Calculated properties

Within r2SCAN meta-GGA, Ag$_{3}$InPd$_{3}$Sb (space group Imm2) ((010) in-plane biaxial strain of -2.4%) is found to have an atomic volume of 17.1 A^3/atom.
Within CHGNet 0.3.0+D3(BJ) (machine-learned potential), C$_{14}$H$_{16}$Cu$_{2}$N$_{8}$S$_{4}$ (space group P-1) is found to have an atomic volume of 9.9 A^3/atom. Measurements on it find a volume of 11.05 Å³/atom (100 K, diffraction).
FeCo4Ni (space group P6/mmm) was studied in rVV10, where its atomic volume equals 11.4 A^3/atom.
Al$_{4}$Ir$_{5}$Mn (space group P4/mmm) was studied in MACE-MPA-0 (machine-learned potential), where its atomic volume equals 13.7 A^3/atom.
Sn2H4O2SSe (space group Pc) was studied in rVV10, where its atomic volume equals 16.5 A^3/atom.
double perovskite Ba$_{2}$CdO$_{6}$W was studied in SevenNet-l3i5 (machine-learned potential), where its atomic volume equals 15.3 A^3/atom.
W2Pt4CuNi (space group P4/nmm) was studied in r2SCAN meta-GGA, where its atomic volume equals 14.2 A^3/atom.
CdCu$_{2}$S$_{4}$Sn (space group Ama2) was studied in DFT (PBEsol), where its atomic volume equals 20.8 A^3/atom.
BrMgO$_{6}$Tl (space group P-31c) was studied in r2SCAN-L, where its atomic volume equals 11.7 A^3/atom.
C$_{8}$H$_{10}$ (space group Pbca) ((100) in-plane biaxial strain of -4.5%) was studied in r2SCAN+D3(BJ) (remark: doubtful: two programs disagree under rVV10), where its atomic volume equals 8.8 A^3/atom. Experiment gives unstrained C8H10 (Pbca) a volume of 9.77 Å³/atom (150 K, diffraction).
Li3Sn (space group Fm-3m) was studied in DFT (PBEsol), where its atomic volume equals 17.2 A^3/atom.
MgNi$_{2}$Si$_{3}$ (space group I4/mmm) was studied in DFT (PBEsol), where its atomic volume equals 14.1 A^3/atom.
Within rev-vdW-DF2, HfZrSe2Te2 (space group P-3m1) is found to have an atomic volume of 27.6 A^3/atom.
Within PET-OMAD-S (machine-learned potential), HfKS$_{2}$ (space group R-3m) is found to have an atomic volume of 21.2 A^3/atom.
Within r2SCAN meta-GGA, Ag7Pb (space group Fm-3m) is found to have an atomic volume of 18.6 A^3/atom.
Within r2SCAN+D3(BJ), Ti2Pt3S4Se6 (space group P3m1) (at 2 GPa) is found to have an atomic volume of 19.7 A^3/atom.
C10H22 (space group P-1) (at 1 GPa) was studied in r2SCAN+D3(BJ), where its atomic volume equals 6.7 A^3/atom. In the lab, C10H22 (P-1) at ambient pressure shows a volume of 7.93 Å³/atom (150 K, diffraction).
Within DFT (PBEsol), Ge1 Hg1 Li2 S3 Se1 (space group Cm) is found to have an atomic volume of 21.9 A^3/atom.
CrIS (space group Pmmn) was studied in rev-vdW-DF2, where its atomic volume equals 25.2 A^3/atom.
Within r2SCAN meta-GGA, Cl$_{5}$K$_{2}$MoO (space group I4mm) is found to have an atomic volume of 25.6 A^3/atom. As measured, Cl5K2MoO (Pnma) has a volume of 25.21 Å³/atom (diffraction).
Al$_{4}$Au$_{2}$Ca$_{2}$PdPt (space group Amm2) was studied in PET-OMat-S (machine-learned potential), where its atomic volume equals 20.0 A^3/atom.
AlCaGePd (space group R3m) was studied in PET-MAD-S 1.6 (machine-learned potential), where its atomic volume equals 20.8 A^3/atom.
Within HSE06 hybrid DFT, AlAs$_{6}$BGa$_{4}$ (space group P3m1) ((11-20) in-plane biaxial strain of +2%) is found to have an atomic volume of 22.0 A^3/atom.
NbW$_{8}$ (space group I4/mmm) was studied in r2SCAN meta-GGA, where its atomic volume equals 16.2 A^3/atom.
Mo3S4Se2 (space group Cm) (-1.5% biaxial strain in the (001) plane) was studied in GFN1-xTB (tight binding) (remark: doubtful: it relaxed to a cell whose proportions differ from the given one's by over 8%), where its atomic volume equals 18.1 A^3/atom.
Within PET-MAD-S 1.6+D3(BJ) (machine-learned potential), C10H24P2O4 (space group C2/m) (+2% uniaxial strain along [001]) is found to have an atomic volume of 9.3 A^3/atom.
Within r2SCAN meta-GGA, YMnTiSn2 (space group I-4m2) (remark: doubtful) is found to have an atomic volume of 22.6 A^3/atom.
Within SevenNet-l3i5 (machine-learned potential), AgCu3Al3 (space group R3m) is found to have an atomic volume of 14.3 A^3/atom.
Within r2SCAN meta-GGA, Hf3ZrSi2Te2 (space group P3m1) is found to have an atomic volume of 21.7 A^3/atom.
CI$_{2}$Y$_{2}$ (space group P-3m1) was studied in HSE06+D3(BJ), where its atomic volume equals 25.5 A^3/atom.
Ag$_{6}$Au$_{3}$In$_{2}$ (space group C2/m) was studied in DFT (PBEsol), where its atomic volume equals 17.5 A^3/atom.
Within DFT (PBEsol), CrNi$_{6}$Sb (space group P4/mmm) ([110] axis strained uniaxially by +0.8%) is found to have an atomic volume of 11.6 A^3/atom.